Task: estimate the vdW-DF-cx result for wurtzite CdS [P63mc] (+1.5% shear strain between [0001] and [1-100]).
Answer: minimum optical phonon frequency ω_min at the Γ point (imaginary modes negative) 34.30 cm⁻¹

Task: estimate the GAM result for SnGe [R3̄m] (-1% biaxial strain in the (0001) plane).
Answer: volume per atom 31.9 Å3/atom

Task: estimate the DFT-LDA result for calcium difluoride [Fm3̄m].
Answer: calculated energy gap 7.03 eV
As measured, it has a band gap of 12.0 eV (298 K).

Q: What does GGA-PBEsol give for LiBeAs [P6₃mc] (remark: without LO-TO splitting)?
A: The highest-frequency Γ mode without LO–TO splitting is 507 cm⁻¹.

Task: estimate the HSE06 hybrid DFT result for strontium zincate [Pnma] (at 12 GPa).
Answer: calculated direct gap Eg,dir 3.912 eV
Experiment gives SrZnO2 (Pnma) a band gap of 3.95 eV (nanostructure, optical absorption edge).

Q: What does r2SCAN meta-GGA give for CoCu₇ [Fm3̄m] (remark: not the ground state; doubtful)?
A: The Voigt–Reuss–Hill shear modulus is 62.16 GPa, the Hill Young's modulus EH is 165.1 GPa, the C11 is 203.7 GPa, the C12 is 138.5 GPa, the C44 is 95.62 GPa and the Poisson's ratio (Voigt–Reuss–Hill average) is 0.328.

Task: estimate the rev-vdW-DF2 result for TlPbFCl₂ [P2₁/m].
Answer: calculated energy gap 3.05 eV

Q: What does PET-OMat-S (machine-learned potential) give for Al₇PAs₅Sb [R3m]?
A: The C44 is 33.30 GPa, the Poisson's ratio (Voigt–Reuss–Hill average) is 0.258, the Vickers hardness (empirical model) is 5.646 GPa, the speed of sound (longitudinal, polycrystalline) is 5.693 km s⁻¹, the isotropic aggregate VS is 3.251 km s⁻¹ and the Debye temperature from elastic constants is 372.8 K.

Q: What does HSE06 hybrid DFT give for NbMo₅W₂ [P4̄m2] (remark: doubtful)?
A: The formation energy referenced to the Pm3̄n phases of Nb₃W and Mo₃W is -34.93 meV per atom.

Q: What does r2SCAN+D3(BJ) give for BiY₃Se₆ [Pm]?
A: The density is 5.530 g/cc, the mean nearest-neighbour (NN) spacing is 2.790 Å, the a-axis length is 7.164 Å, the b-axis lattice constant is 4.114 Å, the c-axis lattice parameter is 9.971 Å and the lattice angle β of the conventional cell is 104.0 °.

Task: estimate the r2SCAN meta-GGA result for ZnN [F4̄3m].
Answer: volume per atom 11.6 Å3/atom

Q: What does GGA-PBEsol give for Zr₃Pd₄Sb₄ [I4̄2m]?
A: The E_f is -0.76 eV atom⁻¹.

Task: estimate the PET-OMat-S (machine-learned potential) result for Be₂ZnAs₂ [P3m1] (remark: without LO-TO splitting).
Answer: highest-frequency Γ mode without LO–TO splitting 560 cm⁻¹

Q: What does HSE06 hybrid DFT give for SiGe₅ [P6₃mc]?
A: The calculated direct gap Eg,dir is 0.590 eV and the hole effective mass mh* harmonically averaged over directions is 0.112 m_0.

Q: What does SCAN give for MgAu₂Al [Fm3̄m]?
A: The calculated energy gap is 0.00 eV.

Q: What does PET-OMat-S (machine-learned potential) give for Sc₄Au₃In [R3̄m] (-2% biaxial strain in the (10-10) plane) (remark: without LO-TO splitting)?
A: The highest-frequency Γ mode without LO–TO splitting is 213 cm⁻¹.

Task: estimate the optB88-vdW result for SnSeTe [P-3m1] (remark: without LO-TO splitting).
Answer: highest-frequency Γ mode without LO–TO splitting 151 cm⁻¹

Task: estimate the DFT-LDA result for K4PdPtH4 [Cmmm] (remark: doubtful: it includes the strain energy of another functional's geometry).
Answer: E_f -0.33 eV atom⁻¹

Task: estimate the MACE-MPA-0 (machine-learned potential) result for Y₃SbBi₂ [P3̄m1].
Answer: volume per atom 31.3 Å3/atom

Q: What does HSE06 hybrid DFT give for ScCuSi [P6₃/mmc]?
A: The E_f is -0.67 eV atom⁻¹.

Task: estimate the PET-OMat-S (machine-learned potential) result for In₂AlBAs₄ [Amm2].
Answer: E_f -0.05 eV atom⁻¹

Q: What does r2SCAN meta-GGA give for BaSrPtCl [P2₁/m]?
A: The calculated energy gap is 0.00 eV.

Task: estimate the BEEF-vdW result for BaSrO₄ [Cmmm] (+0.5% biaxial strain in the (100) plane).
Answer: volume per atom 16.3 Å3/atom

Q: What does HSE06 hybrid DFT give for LiBaSb [P63/mmc]?
A: The calculated energy gap is 1.30 eV.